DFT results

| Compound | Space group | Functional | ΔHf [eV per atom] | experiment |
|---|---|---|---|---|
| alpha-germanium monosulfide | - | BEEF-vdW, with its ensemble's spread | -0.30 | formation enthalpy -69 kJ/mol (298 K) |
| rock-salt CaS | Fm-3m | LDA | -2.30 | formation enthalpy -482 kJ/mol (cubic) |
| copper iron selenide (CuFeSe2) | P-42m | HSE06 | -0.47 | - |
| ScCo2 | Fd-3m | AM05 | -0.35 | formation enthalpy -97.49 kJ/mol (powder, direct synthesis calorimetry) |
| manganese(II,III) oxide (Mn3O4) | I41/amd | B3LYP | -2.14 | formation enthalpy -1380 kJ/mol (298 K, thermochemical tables) |
| LaIr2 | Fd-3m | r²SCAN+rVV10, corrected for spin-orbit coupling | -0.76 | - |
| lead fluoride (PbF2) | Fm-3m | B3LYP | -2.56 | formation enthalpy -161.6 kcal/mol (β, 298 K) |
| Ba6Al4(B6O13)(B6O14)(BO3)2 | P-1 | r2SCAN | -2.96 | - |
| wurtzite-derived Zn2PN3 | - | r²SCAN0 | -0.62 | - |
| full-Heusler Pd2HfGa | - | PET-OMat (a learned potential that was trained on PBE), at its own relaxed structure and not DFT's | -0.72 | - |
| α-manganese(III) oxide | Pbca | PBEsol | -1.63 | formation enthalpy -958 kJ/mol (orthorhombic) |
| monoclinic strontium aluminate | - | HSEsol | -3.23 | formation enthalpy -2338.9 kJ/mol (α, 298 K) |
| AlB2-type holmium diboride | - | optB86b-vdW | -0.67 | - |
| Nb5Si3 | I4/mcm | SCAN | -0.71 | formation enthalpy -485.3 kJ/mol, or -0.6287 eV/atom (298 K) |
| chalcopyrite CuAlSe2 | I-42d | HSE06 | -0.81 | - |
| LiCu3TiS4 | P-43m | optB88-vdW | -0.92 | - |